First-principles data

When NaCrTe2 in R-3m is calculated with HSE06, the calculated smallest valence-to-conduction band separation at the same k-point is 1.48 eV.
We ran HSEsol on Cs2PtH2 in P63/mmc and found that its magnetization M is 0.00 μB per atom.
We ran G0W0 from r2SCAN on Au4I3Cl in Cmm2 (start: r²SCAN) and found that its lowest direct E_g^QP (G0W0 from r2SCAN) is 2.66 eV and its G₀W₀/r²SCAN gap difference E_g(direct) − E_g(fundamental) is 0.20 eV.
When trisilver arsenate in P-43n (temperature: 300, bands: hse06, doping: 20) is calculated with Boltzmann transport at a constant relaxation time (r2SCAN's bands fitted to HSE06's, with spin-orbit coupling), the constant-relaxation-time thermoelectric power for 10²⁰ holes/cm³ at 300 K is 270 μV K⁻¹, the p-type conductivity mass at 300 K and a doping level of 10²⁰ cm⁻³ is 1.77 m_0, the Fermi surface complexity factor at 300 K for a hole concentration of 10²⁰ cm⁻³ is 3.1, the maximum p-type power factor at 300 K (τ = 10 fs) is 17.1 μW/(cm K²), the peak thermoelectric power factor (PF) for holes along the most favourable axis at 300 K with a constant relaxation time of 10 fs is 17.1 μW/(cm K²) and the best-to-worst-axis S²σ ratio at 300 K, at the hole concentration that maximizes the best-axis S²σ is 1.0.
We ran r2SCAN on NaPtAs in P21/c (nonmagnetic calculation) and found that its E_f is -0.59 eV atom⁻¹.
When Eu2IBrF2 in P4/nmm is calculated with r2SCAN+rVV10, the mass density is 6.49 g/cm³, the energy relative to competing phases is 0 meV/atom and the cohesive energy (E_coh) is 4.78 eV atom⁻¹.
When gallium(II) oxide in P63/mmc is calculated with HSE06, the calculated band-gap energy is 2.18 eV.
When Heusler Ni2MnSn in Fm-3m is calculated with PBE, the mass density is 8.69 g/cm³, the energy relative to competing phases is 52 meV/atom, the cohesive energy (E_coh) is 4.29 eV atom⁻¹ and the DOS at the Fermi level is 0.63 per eV per atom.
We ran r2SCAN+rVV10 on rhodium(III) oxide hydroxide in Fdd2 and found that its mass density is 6.93 g/cm³ and its cohesive energy (E_coh) is 4.53 eV atom⁻¹.
When NaLu2NbO6 in R3 is calculated with HSE06, the calculated smallest valence-to-conduction band separation at the same k-point is 5.69 eV and the mass density is 7.17 g/cm³.
We ran r2SCAN on Cs6Fe2O5 in C2/m and found that its E_f is -1.41 eV atom⁻¹.
When SrAgSF in P4bm is calculated with r2SCAN+rVV10, the volume is 18.6 Å³/atom.
We ran HSEsol on caesium tungstate in Pnma and found that its calculated smallest valence-to-conduction band separation at the same k-point is 6.35 eV, its calculated band gap including spin-orbit coupling is 6.35 eV, its mass density is 5.31 g/cm³ and its energy relative to competing phases is -120 meV/atom.
We ran r2SCAN on Li4Ga3H12(BH4) in Cm and found that its magnetization M is 0.00 μB per atom.
When Ba3Sr6Pd in P-1 is calculated with r2SCAN, the largest atom-resolved magnetic moment is 0.03 μ_B and the magnetisation μ_0M is 0.01 T.
When Rb2MgCrCl6 in Cmmm is calculated with r2SCAN+rVV10 (remark: the magnetic order is undecided), the magnetization M is 0.40 μB per atom.
When TiPtSi in Pnma is calculated with r2SCAN, the volume is 14.8 Å³/atom.
We ran PBE on Li2B2O in R-3m and found that its incompressibility is 98 GPa.
We ran r2SCAN+U on KCrF5 in C2/c and found that its largest atom-resolved magnetic moment is 1.61 μ_B, its magnetisation μ_0M is 0.00 T and its energy gain of the FM state over the most stable alternative spin configuration is -2.6 meV per magnetic atom.
We ran r2SCAN on La2Ac3Sb3As in P63/mcm and found that its volume is 33.8 Å³/atom.
When dicobalt trioxide in C2/m is calculated with PBE+U, the largest atom-resolved magnetic moment is 2.18 μ_B, the magnetisation μ_0M is 0.60 T, the spin polarization ratio at the Fermi energy (absolute value) is 64 % and the energy gain of the FM state over the most stable alternative spin configuration is 7 meV per magnetic atom.
When Rb2HfO3 in Cmcm is calculated with HSE06, the calculated band-gap energy is 5.05 eV.
We ran r2SCAN on ScCo6SiP3 in P-6m2 and found that its mass density is 6.85 g/cm³, its cohesive energy (E_coh) is 4.97 eV atom⁻¹ and its DOS at the Fermi level is 0.31 per eV per atom.
When K2ZrSiO5 in P4/nmm is calculated with r2SCAN, the E_f is -2.89 eV atom⁻¹.
We ran r2SCAN+rVV10 on RbMnBr3 in P63/mmc and found that its volume is 30.2 Å³/atom. Experiment gives it a volume of 31.55 Å³/atom (diffraction).
We ran r2SCAN on CoB in P6/mmm and found that its magnetization M is 0.69 μB per atom.
We ran r2SCAN on AuCd in P213 and found that its volume is 19.3 Å³/atom. When AuCd (Pm-3m) is measured, the volume is 18.30 Å³/atom (diffraction).
We ran AFQMC on cohesion (with the RPA's size correction) on α-silver gallate and found that its AFQMC cohesive energy is 4.25 eV atom⁻¹ and its correlation share of E_coh is 47 %.
We ran r2SCAN+rVV10 on CsTlF2 in R-3m and found that its volume is 23.5 Å³/atom.
We ran r2SCAN+rVV10 on NaCu2VSe4 in Ama2 and found that its magnetization M is 0.00 μB per atom.
We ran r2SCAN on CsRb2NaW2O8 in P-3m1 and found that its volume is 19.1 Å³/atom.
When Sc2Ti3Co9Al5 in R3m is calculated with PBE, the volume is 13.2 Å³/atom.